Calculated properties

| Formula | Space group | System | Functional | Remark | Result | measured |
|---|---|---|---|---|---|---|
| cubic gallium antimonide | - | +0.8% isotropic strain within the (110) plane | revPBE | doubtful | avg. in-plane stress (+ = tension) 0.712 GPa | - |
| InBi (indium bismuthide) | P4/nmm | uniaxially strained by +2.4% along [001] | GGA-PBE | - | mean transverse normal strain -0.663 % | - |
| Zn2Ge | Fm-3m | - | revTPSS | - | electronic DOS in a window of about ±0.2 eV centered on the Fermi energy 0.198 states/eV per atom; mean Fermi velocity ⟨vF⟩ 10.13 10⁵ m/s | - |
| rutile SnO2 | P42/mnm | - | rigid-ion Morse (force field) | - | V/N 12.0 A^3/atom | volume 11.91 Å³/atom (diffraction) |
| ordered Mg0.5Zn0.5O | P4mm | - | HSE06@PBE | - | theoretical Eg (direct) 4.624 eV | Mg0.5Zn0.5O (alloy, P63mc): band gap 4.5 eV (film) |
| ordered Hg0.5Zn0.5O | Cmmm | uniaxially strained by +1.2% along [100] | GGA-PBE | - | longest Zn bond length in the first coordination shell 2.018 Å; mean transverse normal strain -0.355 % | - |
| Ti3Pt3GeSi2 | P-62m | - | r²SCAN+rVV10 | - | formation energy per atom -0.97 eV atom⁻¹ | - |
| ordered MgSn0.5Si0.5O3 | R3 | - | GGA-PBE | - | bulk modulus 155 GPa | - |
| GaPO4 (gallium phosphate) | I-4 | - | r²SCAN0 | - | theoretical Eg (direct) 8.170 eV | GaPO4 (P3121): band gap 7.1 eV |
| Nb | Im-3m | - | GGA-PBE | - | electronic DOS in a window of about ±0.2 eV centered on the Fermi energy 1.565 states/eV per atom; mean Fermi velocity ⟨vF⟩ 5.441 10⁵ m/s | - |
| ordered PdSi0.25Ge0.75 | Pm | at p = 10 GPa | r²SCAN | - | electronic DOS in a window of about ±0.2 eV centered on the Fermi energy 0.227 states/eV per atom | - |
| Na2TiMoO6 | R3 | -3% isotropic strain within the (0001) plane | rev-vdW-DF2 | - | electron effective mass 1.12 m_e | - |
| ordered Sn0.2Si0.8 | C2/m | - | HSE06@PBE | - | theoretical Eg (direct) 1.062 eV | - |
| cubic CsO4Cl | F-43m | - | GGA-PBE | - | lowest Γ-point phonon frequency excluding acoustic modes (imaginary reported as negative) 22.91 cm⁻¹ | - |
| ZnSnO3 | C2/m | +3.6% uniaxial strain along [010] | PBE0@PBE | - | theoretical band gap 3.16 eV | ZnSnO3 (phase not stated): band gap 3.5 eV (1e+20 carriers per cm³) |
| CrMoC | P3m1 | - | SevenNet-l3i5 (machine-learned potential) | - | bulk modulus 272 GPa | - |
| YAgF4 | R-3m | - | SevenNet-0 (machine-learned potential) | - | elastic tensor component C44 12.10 GPa | - |
| GeSi2O6 | C2 | shear strain of +3% between the [010] and [100] directions | HSE06@PBE | - | theoretical Eg (direct) 6.821 eV | - |
| half-Heusler TiPtGe | F-43m | +1% biaxial strain in the (111) plane | GGA-PBE | - | V/N 18.2 A^3/atom | - |
| Na4SSe | Amm2 | - | r²SCAN | - | formation energy per atom -1.18 eV atom⁻¹ | - |
| ordered Mg0.5Cd0.5Se0.25Te0.75 | Amm2 | uniaxially strained by -1% along [001] | GGA-PBE | - | longest Cd bond length in the first coordination shell 2.858 Å; mean transverse normal strain 0.394 % | - |
| PbSe (lead selenide) | Fm-3m | at p = 4 GPa | GGA-PBEsol | - | polycrystalline shear modulus in the Voigt-Reuss-Hill approximation 33.75 GPa; modulus of elasticity (Hill average) 87.37 GPa; elastic tensor component C11 183.4 GPa; elastic tensor component C12 14.41 GPa; elastic tensor component C44 16.22 GPa; νH 0.294 | PbSe (Fm-3m) at ambient pressure: shear modulus 25.3 GPa (300 K, from measured sound speeds, ultrasonic pulse-echo), Young's modulus 64.3 GPa (polycrystal, resonant ultrasound spectroscopy), C11 123.7 GPa (300 K), C12 19.3 GPa (300 K), Poisson's ratio 0.291 (isotropic average of measured elastic constants); PbSe (cubic, Fm-3m) at ambient pressure: C44 15.53 GPa (single crystal, 298 K) |
| ordered Hf0.25Zr0.75O2 | P-4m2 | uniaxially strained by +1% along [110] | GGA-PBEsol | - | theoretical band gap 3.98 eV | - |
| BiOI (bismuth oxyiodide) | Pnma | - | r²SCAN+rVV10 | - | electron effective mass 0.47 m_e | - |
| ZrNb3C2N2 | Pm | - | MACE-MPA-0 (machine-learned potential) | - | formation energy per atom -0.64 eV atom⁻¹ | - |
| AgNiCu2 | Cm | - | SevenNet-0 (machine-learned potential) | - | polycrystalline shear modulus in the Voigt-Reuss-Hill approximation 31.00 GPa; modulus of elasticity (Hill average) 86.35 GPa; νH 0.393; vL (polycrystal) 4.345 km/s; vt (polycrystal) 1.827 km/s; elastic Debye temperature θD 260.8 K | - |
| TaVO5 | Cm | uniaxially strained by +4.5% along [100] | GGA-PBEsol | - | V/N 13.1 A^3/atom | unstrained TaVO5 (Pnma): volume 16.19 Å³/atom (diffraction) |
| ScBiIn2O6 | P-3m1 | - | HSEsol | - | theoretical band gap 2.12 eV | - |
| CoVRhO4 | Imma | - | r²SCAN | - | net magnetic moment μ 0.00 Bohr magnetons per atom | - |
| ordered GaP0.4As0.2Sb0.4 | Cm | uniaxially strained by -3% along [001] | GGA-PBEsol | - | energy relative to the unstrained structure 8.694 meV/atom; σ (uniaxial, tension positive) -3.789 GPa | - |
| ordered Cd0.2Zn0.8O | Imm2 | - | GGA-PBEsol | - | formation energy per atom -1.38 eV atom⁻¹ | - |
| ordered HfS1.25Se0.75 | - | sheet | HSE06 | - | ionization potential 6.41 eV | - |